First-principles data

With DFT (LDA), we obtain for CsRbLa2Si8 [C2] an average volume per atom of 23 Å³/atom.

With DFT-PBE, we obtain for YSeH [P-6m2, hexagonal] a theoretical lowest direct bandgap of 1.891 eV.

With DFT (LDA), we obtain for a sheet of PdSeO3 (palladium selenite) [P2_1/m, monoclinic] (number of layers: 2) a VBM depth below vacuum of 5.4 eV.

With DFT-PBE, we obtain for the (110) surface plane of CsRbPtCl6 [F-43m, cubic] (3.7 Å thick) a theoretical lowest direct bandgap of 2.285 eV.

With DFT-PBE, we obtain for the (110) surface plane of TaNi2 [I4/mmm, tetragonal] (9.0 Å thick) an average nearest-neighbor distance ⟨dNN⟩ of 2.513 Å, a film thickness t from the outermost nuclear positions of 6.687 Å and a minimum atomic pair distance r_min of 2.492 Å.

With HSE03, we obtain for the (11-20) surface of TlBiSe2 [R-3m] (8.6 Å film) a theoretical lowest direct bandgap of 1.798 eV.

As measured, CsHgSbSe3 (orthorhombic) has a band gap of 1.65 eV. With DFT (LDA), we obtain for CsHgSbSe3 [Cmc2_1, orthorhombic] a theoretical bandgap of 0.8 eV.

Calculations on Al2GeSiO7 [Cm, monoclinic] with HSE06@PBE yield a theoretical bandgap of 5.6 eV.

With DFT-PBE, we obtain for the (100) surface plane of RuNiAl3 [I4mm, tetragonal] (10.7 Å thick) a mean density of states in a window of roughly ±0.2 eV centred on EF of 0.465 states/eV per atom.

With SevenNet-l3i5 (machine-learned potential), we obtain for MgCd2ZnHg2O6 [Cm, monoclinic] an average volume per atom of 16 Å³/atom.

Calculations on a (110) film of MnGa (about 9 Å thick ({100} on the underlying cubic axes), with Al for the outermost Ga) with DFT-PBEsol yield a mean density of states in a window of roughly ±0.2 eV centred on EF of 0.649 states/eV per atom, a spin polarization P close to the Fermi level of -2.76 % and a maximum spin magnetic moment on a single atom of 2.520 Bohr magnetons.

Calculations on a neutral Ga vacancy (6-fold site) in β-Ga2O3 [C2/m] (30-atom cell) with DFT (r2SCAN) yield an average outward movement of the atoms coordinating the defect site of 0.192 Å and a maximum displacement of a host atom from its unrelaxed position of 0.386 Å.

With DFT-PBEsol, we obtain for ordered Hf0.75Zr0.25O2 [Amm2, orthorhombic] a lattice parameter along the a axis of 3.572 Å, a lattice parameter b of 7.143 Å, a cell parameter along the c axis of 10.29 Å, a ρ_calc of 9.542 g/cm^3, an average nearest-neighbor distance ⟨dNN⟩ of 2.073 Å and a mean interatomic distance between hafnium and its 8 nearest neighbouring atoms of 2.208 Å.

Calculations on the point defect Si_N in In2AsN [P-4m2, tetragonal] (doped with 12.5% silicon) with DFT-PBEsol yield a mean density of states in a window of roughly ±0.4 eV centred on EF of 0.189 states/eV per atom.

Calculations on HfSi2N4 [I-42d] with DFT-PBE yield a ρ_calc of 6.486 g/cm^3, an average nearest-neighbor distance ⟨dNN⟩ of 1.797 Å, a lattice parameter along the a axis of 7.132 Å, a cell parameter along the c axis of 5.853 Å and a mean interatomic distance between hafnium and its 4 nearest neighbouring atoms of 2.124 Å.

With DFT-PBEsol, we obtain for Al substituting for Si (site 3 of 11) in GeSi11 [P3m1] (1 in 44) a lattice parameter along the a axis of 3.847 Å, a cell parameter along the c axis of 19.13 Å, an average bond length at the dopant site (4 nearest neighbors) of 2.422 Å and a change in cell volume per atom of 0.477 %.

With SevenNet-l3i5 (machine-learned potential), we obtain for the (0001) surface plane of Au2InGa2 [P6_3/mmc, hexagonal] (19.3 Å thick) a surface energy σ of 0.6 J/m^2.

With revTPSS, we obtain for the point defect Se_P in WP (tungsten phosphide) [I4_1md, tetragonal] (substitution level 1/18) a mean density of states in a window of roughly ±0.4 eV centred on EF of 0.507 states/eV per atom.

With SevenNet-0 (machine-learned potential), we obtain for Ba3TiO5 [I4/mcm] a formation enthalpy of -2.9 eV atom⁻¹.

With revTPSS, we obtain for the (11-20) surface plane of Sn2GeSeTe2 [P3m1, trigonal] (6.4 Å thick) an E_vac − E_CBM of 4.2 eV.

With PBE+D3(BJ), we obtain for the point defect v_Te^0 (site 5 of 8) in Sb6SeTe8 [P1, triclinic] (30-atom supercell) an average outward movement of the atoms coordinating the defect site of -0.173 Å and a maximum displacement of a host atom from its unrelaxed position of 0.377 Å.

Experimentally, Ca3Si0.5Ge0.5O (alloy, Pnma) has a band gap of 0.84 eV (diffuse reflectance). With r²SCAN+rVV10, we obtain for ordered Ca3Si0.5Ge0.5O [Imm2, orthorhombic] a theoretical bandgap of 0.3 eV.

Experimentally, undoped TiO2 (anatase, I41/amd) has a band gap of 3.2 eV. With DFT (r2SCAN), we obtain for the point defect v_O^0 (site 1 of 3) in TiO2 (titania) [C222_1, orthorhombic] (36-atom supercell) a theoretical max. energy gap near EF of 2.769 eV and a theoretical ε(lowest unoccupied) − ε(highest occupied) of 0.988 eV.

Calculations on a sheet of Si3H [P-3m1] (1 layer) with HSEsol yield a theoretical lowest direct bandgap of 2.096 eV.